First-principles data

formula; symmetry; system; functional; remark; result; lab value
BaIr2P2; I4/mmm, No. 139; -; MS2; -; mean density of states in a window of roughly ±0.2 eV centred on EF 0.517 states/eV per atom; -
ordered PbGe0.25Sn0.75; Amm2, No. 38; -2.4% biaxial (010) strain at constant perpendicular cell length; DFT (PBEsol); -; "mean density of states in a window of roughly ±0.2 eV centred on EF 0.162 states/eV per atom; strain energy per atom 11.76 meV atom⁻¹; average in-plane normal stress (+ tensile, − compressive) -2.276 GPa"; -
L12 VRh3; -; -1.2% [001] uniaxial strain; DFT (PBEsol); -; "mean density of states in a window of roughly ±0.2 eV centred on EF 0.584 states/eV per atom; mean Fermi speed 4.914 10⁵ m/s; strain energy per atom 1.981 meV atom⁻¹; uniaxial stress (+ tensile, − compressive) -4.056 GPa"; -
Ti2RhPtSi2; P-6m2, No. 187; -; DFT-LDA; -; mean density of states in a window of roughly ±0.2 eV centred on EF 0.612 states/eV per atom; -
Li7Sb; P-6m2, No. 187; in the Mg7Sb lattice; DFT-LDA; -; mean density of states in a window of roughly ±0.2 eV centred on EF 0.306 states/eV per atom; -
CaZnAg4; F-43m, No. 216; in the CaMgAg4 lattice; r2SCAN meta-GGA; -; "mean density of states in a window of roughly ±0.2 eV centred on EF 0.466 states/eV per atom; ħω_p (directional average) 5.830 eV; direction-averaged ρλ 11.81 10⁻¹⁶ Ω m²"; -
manganese(III) fluoride; Pm-3m, No. 221; -; r2SCAN meta-GGA; -; "mean density of states in a window of roughly ±0.2 eV centred on EF 0.132 states/eV per atom; spin polarization P close to the Fermi level 100 %; highest spin magnetic moment among all atomic sites 3.573 Bohr magnetons"; MnF3 (monoclinic, C2/c): ordered moment = 4 μB (for Mn, 4.2 K)
AuInGe2O6; R3, No. 146; -; SCAN+rVV10; -; mean density of states in a window of roughly ±0.2 eV centred on EF 0.264 states/eV per atom; -
CoPt2NiSi2; R3m; -; WC; -; mean density of states in a window of roughly ±0.2 eV centred on EF 0.335 states/eV per atom; -
ScIrRhGa; F-43m, No. 216; -; r²SCAN+SOC; -; mean density of states in a window of roughly ±0.2 eV centred on EF 0.154 states/eV per atom; -
Sc6O; P-31m, No. 162; at p = 1.5 GPa; optB88-vdW; -; mean density of states in a window of roughly ±0.2 eV centred on EF 1.472 states/eV per atom; -
TiMoS2Te2; P-6m2, No. 187; -; DFT-LDA; -; "mean density of states in a window of roughly ±0.2 eV centred on EF 0.807 states/eV per atom; highest spin magnetic moment among all atomic sites 0.001 Bohr magnetons"; -
cubic perovskite strontium ferrate(IV); -; +1.5% (110) biaxial strain; LDA+SOC; -; "mean density of states in a window of roughly ±0.2 eV centred on EF 0.246 states/eV per atom; highest spin magnetic moment among all atomic sites 2.740 Bohr magnetons; maximum magnitude of the site-projected orbital moment 0.020 Bohr magnetons"; SrFeO3 (Pm-3m): ordered moment = 2.96 μB (for Fe, at 2 K, by neutron diffraction, on a single crystal)
ScAgCuIn; F-43m, No. 216; -2% (001) biaxial strain; DFT (PBEsol); -; "mean density of states in a window of roughly ±0.2 eV centred on EF 0.377 states/eV per atom; mean Fermi speed 5.873 10⁵ m/s; strain energy per atom 3.554 meV atom⁻¹; average in-plane normal stress (+ tensile, − compressive) -1.379 GPa"; -
UNI; P4/nmm, No. 129; -; rVV10; doubtful; "mean density of states in a window of roughly ±0.2 eV centred on EF 1.198 states/eV per atom; spin polarization P close to the Fermi level 100 %; highest spin magnetic moment among all atomic sites 1.594 Bohr magnetons"; -
NbSiAs; P4/nmm; on the lattice of NbSiSb; r²SCAN+SOC; -; mean density of states in a window of roughly ±0.2 eV centred on EF 0.229 states/eV per atom; -